DFT-r2SCAN run on alpha-cristobalite germanium dioxide, +1% isotropic strain within the (110) plane (remark: without LO-TO splitting) finished: highest zone-center phonon frequency = 950 cm⁻¹ [observed: unstrained GeO2 (rutile-type, P42/mnm): highest zone-centre phonon 873 cm⁻¹ (300 K, micro-Raman spectroscopy)]
DFT-PBEsol run on orthorhombic Pb4SnS3Se2 (space group Imm2, orthorhombic) (remark: without LO-TO splitting) finished: highest zone-center phonon frequency = 220 cm⁻¹
DFT-PBEsol run on wurtz-kesterite Ag2ZnSiS4, -2% uniaxial deformation along [001] (remark: without LO-TO splitting) finished: highest zone-center phonon frequency = 511 cm⁻¹
PET-OMAD-S (machine-learned potential) run on orthorhombic TiRh2 (space group Cmmm, orthorhombic), +1% isotropic strain within the (001) plane (remark: without LO-TO splitting) finished: highest zone-center phonon frequency = 272 cm⁻¹
MACE-MPA-0 (machine-learned potential) run on InGa4N3As2 (space group R3m) (remark: without LO-TO splitting) finished: highest zone-center phonon frequency = 495 cm⁻¹
SOGGA run on cubic Lu2NiZn (space group Fm-3m, cubic) (remark: without LO-TO splitting) finished: highest zone-center phonon frequency = 161 cm⁻¹
DFT (LDA) run on cubic SrInF6 (space group Fm-3m, cubic), same cell size and shape as CaInF6 (remark: without LO-TO splitting) finished: highest zone-center phonon frequency = 617 cm⁻¹
PET-MAD-S 1.6 (machine-learned potential) run on orthorhombic MgCd3Se2Te2 (space group Amm2, orthorhombic) (remark: without LO-TO splitting) finished: highest zone-center phonon frequency = 264 cm⁻¹